bromargyrite (silver monobromide) by PET-OMAD-S (machine-learned potential) => volume 22.9 Å³/atom; vs observed: volume 24.07 Å³/atom (diffraction)